compound	space group	system	theory	remark	result	lab value
Se	C2/m	at 4 GPa	HSE06+D3(BJ)	-	volume per atom 21.7 Å³ per atom	Se (P21/c) at ambient pressure: volume = 28.47 Å³/atom (173 K, diffraction)
BaCrNiAs₂	I-4m2, tetragonal	under biaxial strain of +3.6% in the (100) plane, other dimensions fixed	DFT (r2SCAN)	doubtful	density of states within about 0.2 eV of the Fermi energy 0.402 states/eV per atom; spin polarisation near the Fermi level 97.15 %; maximum atom-resolved spin moment 3.011 Bohr magnetons; total energy per atom referenced to zero strain 24.73 meV/atom; avg. in-plane stress (+ = tension) 4.793 GPa	-
VNbSiGe	Pmm2, orthorhombic	-	PET-MAD-S 1.6 (machine-learned potential)	without LO-TO splitting	highest Γ-point phonon frequency 366 cm⁻¹	-
VW3	Immm	-	MACE-MPA-0 (machine-learned potential)	-	elastic-constant Debye temperature TD 366.9 K	-
Hf₃RuGa₂	P4/mmm, tetragonal	-	DFT-PBEsol	-	product of resistivity and electron mean free path along the c direction 14.46 10⁻¹⁶ Ω m²	-
LuRh2PtB	P4/mmm	-	AM05	-	volume per atom 14.3 Å³ per atom	-
In₂Ga₂BNP₄	Cm, monoclinic	-	PET-OMAD-S (machine-learned potential)	-	E_f -0.15 eV atom⁻¹	-
tetragonal potassium niobate	-	[001] axis strained by -4.5%, remaining dimensions unchanged	hybrid DFT (HSE06)	doubtful: two programs disagree under PBEsol; without LO-TO splitting	highest Γ-point phonon frequency 507 cm⁻¹	unstrained KNbO3 (orthorhombic perovskite, Amm2): highest zone-centre phonon = 600 cm⁻¹ (ceramic, 300 K, Raman)
Sc₃H₂FBr₃I₃	Cm, monoclinic	-	vdW-DF-cx	-	E_f -1.91 eV atom⁻¹	-
Ga₇Al	P-6m2, hexagonal	-	PET-MAD-S 1.6 (machine-learned potential)	-	E_f 0.15 eV atom⁻¹	-
InGa₃P₂As₂	R3m, rhombohedral	+2.25% shear deformation between [0001] and [1-100]	DFT-PBEsol	-	lowest ω_opt(Γ) (< 0 if imaginary) 39.90 cm⁻¹	-
Mg₃Sc₂Ru	P4/mmm, tetragonal	-	MACE-MPA-0 (machine-learned potential)	-	E_f -0.27 eV atom⁻¹	-